First-principles data

Within HISS, monoclinic Mg2Ge4S3Se3 in Cm, #8 is found to have a calculated band gap of 1.5 eV.
Within CAM-B3LYP, orthorhombic K2PtSe2 in Immm, #71 is found to have a calculated band gap of 5.0 eV.
trigonal SiC in P3m1, #156 (+3% uniaxial strain along [11-20]) was studied in GGA-PBEsol, where its volume equals 11 A^3/atom. When unstrained SiC (24-layer polytype, R3m) is measured, the volume is 10.37 Å³/atom (diffraction).
Within HSE, tetragonal Li2TlSbO4 in I-42m, #121 (on the lattice of Li2TlAsO4) is found to have a calculated minimum direct band gap of 2.951 eV.
tetragonal AgCdSn in I4mm, #107 was studied in DFT-LDA (remark: doubtful), where its mean Fermi speed equals 10.94 10⁵ m/s.
rhombohedral KIrF6 in R-3m, #166 was studied in r²SCAN (remark: doubtful), where its lowest ω_opt(Γ) (< 0 if imaginary) equals -171.7 cm^-1.
Within GGA-PBEsol, tetragonal GdSnN in P4/nmm, #129 (at 2 GPa) is found to have a lowest ω_opt(Γ) (< 0 if imaginary) of 43.93 cm^-1.
delafossite PdCoO2 in R-3m (+1.5% uniaxial strain along [0001]) was studied in r²SCAN, where its volume equals 10 A^3/atom.
HgCd4SSe4 in R3m was studied in r2SCAN+rVV10, where its volume equals 28 A^3/atom.
Within HSE, Mg3Zn4Te7 in R3m is found to have a calculated band gap of 2.3 eV.
ScCu2YO4 in P-3m1 was studied in GGA-PBEsol, where its conduction-band effective mass equals 0.87 mₑ.
Within r²SCAN, rhombohedral InGaAl2O6 in R3m, #160 (remark: without LO-TO splitting) is found to have a maximum zone-center phonon frequency (no LO-TO splitting) of 726 cm^-1.
cubic NiGe2 in Fm-3m, #225 was studied in r²SCAN, where its intrinsic resistivity at 300 K equals 12 uOhm cm.
monoclinic ordered Sn0.75Ge0.25S2 in C2, #5 was studied in DFT-LDA (remark: doubtful: it relaxed to a cell whose proportions differ from the given one's by over 8%), where its conduction-band effective mass equals 0.25 mₑ.
Within HSE, rhombohedral BaVO2 in R-3m, #166 (remark: not the ground state) is found to have an E_form of -2.3 eV atom⁻¹.
rhombohedral AgBiSTe in R3m, #160 was studied in vdW-DF3-opt2 (remark: doubtful: it includes the strain energy of another functional's geometry), where its E_form equals -0.2 eV atom⁻¹.
TaWSe3S in Pm was studied in DFT-LDA (remark: doubtful: it includes the strain energy of another functional's geometry), where its E_form equals -0.8 eV atom⁻¹.
Within GGA-PBEsol, orthorhombic ordered PbGe0.5Sn0.5 in Pmm2, #25 (at 4.5 GPa) is found to have a volume of 32 A^3/atom.
Within GGA-PBEsol, triclinic AgAlSiTeSe3 in P1, #1 (remark: doubtful) is found to have a mh* (harmonic average over directions) of 1.273 mₑ.
orthorhombic Sc2HfN in Immm, #71 (+2.4% biaxial strain in the (001) plane) was studied in PET-OMat-S (machine-learned potential) (remark: without LO-TO splitting), where its maximum zone-center phonon frequency (no LO-TO splitting) equals 475 cm^-1.
CoPSe in P213 was studied in PET-OMat-S+D3(BJ) (machine-learned potential), where its E_form equals -0.5 eV atom⁻¹.
rhombohedral NaScBi2O6 in R3, #146 (+3% biaxial strain in the (0001) plane, other dimensions held) was studied in GGA-PBEsol, where its lowest ω_opt(Γ) (< 0 if imaginary) equals 98.40 cm^-1.
Within GGA-PBEsol, cubic RuAgGaAl in F-43m, #216 is found to have an E_form of -0.2 eV atom⁻¹.
monoclinic ZrSe2Br2 in C2/m, #12 was studied in vdW-DF-C09, where its E_form equals -1.5 eV atom⁻¹.
LaTaO4 in C2/c was studied in evGW0@r2SCAN, where its calculated minimum direct band gap equals 6.423 eV.
Within GGA-PBEsol, trigonal Nb4VMo in P-3m1, #164 is found to have a bulk modulus B of 196 GPa.
Within HSE, orthorhombic TiSiO4 in Cmmm, #65 (at 20 GPa) is found to have a calculated band gap of 2.7 eV.
orthorhombic Au3Cu5 in Cmmm, #65 (+2.4% biaxial strain in the (001) plane) was studied in r²SCAN (remark: without LO-TO splitting), where its maximum zone-center phonon frequency (no LO-TO splitting) equals 203 cm^-1.
Within GGA-PBEsol, monoclinic Cs2Ag2HfSe2S2 in C2, #5 is found to have a vL (polycrystal) of 2.796 km/s, a polycrystalline shear wave velocity of 1.573 km/s and a Debye temperature ΘD from the average sound velocity of 169.3 K.
Within SevenNet-l3i5 (machine-learned potential), tetragonal VGaFe2 in P4/mmm, #123 is found to have a bulk modulus B of 191 GPa.
Within DFT-LDA, cristobalite-type AlPO4 in I-4 (+1.5% uniaxial strain along [100]) is found to have an E_strained − E_unstrained of 0.388 meV per atom and a tension-positive uniaxial stress of 0.595 GPa.
Within rVV10, rhombohedral MgTl2S4 in R-3m, #166 (on the lattice of MgTl2Se4) (remark: without LO-TO splitting) is found to have a maximum zone-center phonon frequency (no LO-TO splitting) of 309 cm^-1.